Simulation summary

VMoO5 (vanadyl molybdate) in P4/n, no. 85
functional: optB86b-vdW
calculated band gap: 0.57 eV
lab value: band gap = 1.6 eV (photoacoustic spectroscopy)

beta-Ga2O3 in C2/m
functional: RPBE
remark: of the electrons alone, at long wavelengths
refraction index: 2.06
refractive index anisotropy (Δn): 0.0340
lab value: refractive index = 1.84 (single crystal, at 980 nm, lower of two values)

YbCl2 (ytterbium dichloride) in Pbca, no. 61
functional: HSE06, corrected for spin-orbit coupling
formation energy from the elements: -2.46 eV atom⁻¹
lab value: formation enthalpy = -772 kJ/mol (orthorhombic)

wurtzite ZnO in P63mc
functional: PBE
polycrystalline shear modulus G: 41.8 GPa
Young's modulus (isotropic average): 113 GPa
Poisson's ratio (polycrystalline average): 0.354
single-crystal elastic constant C11: 189 GPa
single-crystal elastic constant C12: 107 GPa
single-crystal elastic constant C13: 92.8 GPa
lab value: shear modulus = 45.6 GPa (ceramic, pore-free), Young's modulus = 123 GPa (298 K, isotropic average from single-crystal elastic constants), Poisson's ratio = 0.36 (polycrystal, 298 K), C11 = 209.7 GPa (zincite, single crystal, 298 K), C12 = 121.1 GPa (zincite, single crystal, 298 K), C13 = 105.1 GPa (zincite, single crystal, 298 K)